| Formula | Symmetry | Case | experimental value | Method | Remark | Result |
|---|---|---|---|---|---|---|
| LaYO3 | P3m1 | - | - | PBEsol | - | calculated E_g 4.0 eV |
| orthorhombic CsRbLi2Br3Cl | Amm2, #38 | - | - | PET-OMat-S (machine-learned potential) | - | cell volume per atom 33 Å3/atom |
| cubic Mn2FeSn | F-43m, #216 | - | Mn2FeSn (alloy, P63/mmc): saturation moment per atom = 1.045 μB (5 K, neutron powder diffraction) | HSE03 | - | net magnetization 2.8 Bohr magnetons per atom |
| hexagonal TaGe | P-6m2, #187 | - | - | r2SCAN | - | electronic density of states near the Fermi level (within about 0.2 eV) 0.409 states/eV per atom; Fermi-surface average of v_F 6.663 10⁵ m/s; unscreened plasma energy averaged over polarisation directions 5.783 eV; intraband plasma frequency ω_p (E ∥ ab) 5.738 eV; free-carrier plasma energy in the c direction 5.871 eV; ⟨ρλ⟩ (orientational average) 11.97 10⁻¹⁶ Ω m² |
| trigonal MgBe7S5Se3 | P3m1, #156 | - | - | r2SCAN0+SOC | - | calculated minimum direct band gap 5.427 eV |
| TiSn3S3Se5 | P3m1 | - | - | optPBE-vdW | doubtful | electron band mass 0.60 m_0 |
| trigonal LiPd2Cu9 | P-3m1, #164 | - | - | HSE06 | - | polycrystalline longitudinal sound velocity 4.439 km/s; v_t (polycrystal) 2.151 km/s; Debye temperature from elastic constants 308.7 K |
| cesium sodium iron chloride double perovskite | Fm-3m, #225 | +0.75% shear strain between [001] and [110] | Cs2NaFeCl6 (Fm-3m): optical gap = 2.48 eV (at 90 K, by optical absorption, on a single crystal) | HSE06 | - | calculated E_g 3.1 eV |
| orthorhombic Zr2AuCu | Cmmm, #65 | - | - | HSE06 | - | bulk modulus 125 GPa |
| trigonal Mg2H2O3 | P-3m1, #164 | -3% uniaxial strain along [11-20], other dimensions held | - | HSE06+D3 | - | lowest zone-center optical phonon frequency (negative if imaginary) 151.8 1/cm |
| hexagonal Nb5Zn | P-62m, #189 | - | - | PBEsol | - | lowest zone-center optical phonon frequency (negative if imaginary) -73.76 1/cm |
| tetragonal Mg2CdHgSe4 | I-4, #82 | - | - | PBEsol | - | E_form -0.8 eV/atom |
| trigonal InGaBP3 | P3m1, #156 | - | - | PBEsol | - | elastic stiffness constant C33 219.8 GPa; elastic stiffness constant C44 44.13 GPa; ν (Hill average) 0.276; H_V (empirical estimate) 7.007 GPa; polycrystalline longitudinal sound velocity 5.935 km/s; v_t (polycrystal) 3.302 km/s |
| monoclinic Ba2LaTaO6 | C2/m, #12 | - | - | HSE06 | - | E_form -3.2 eV/atom |
| monoclinic BiSb3STe5 | Pm, #6 | +2.4% uniaxial strain along [001] | - | r2SCAN+D3(BJ) | - | E(ε) − E(0) 1.394 meV atom⁻¹; longitudinal stress in uniaxial tension (+) or compression (−) 0.563 GPa |
| monoclinic LaLuY2O6 | Pm, #6 | - | - | SevenNet-l3i5 (machine-learned potential) | - | VRH shear modulus G 39.73 GPa; Hill-averaged Young's modulus 108.0 GPa; highest Gamma-point phonon wavenumber of the calculated cell 569.9 1/cm; mixing energy relative to LaYO3 and LuYO3 in the P2/m structure 5.280 meV atom⁻¹; ν (Hill average) 0.360; polycrystalline longitudinal sound velocity 5.159 km/s |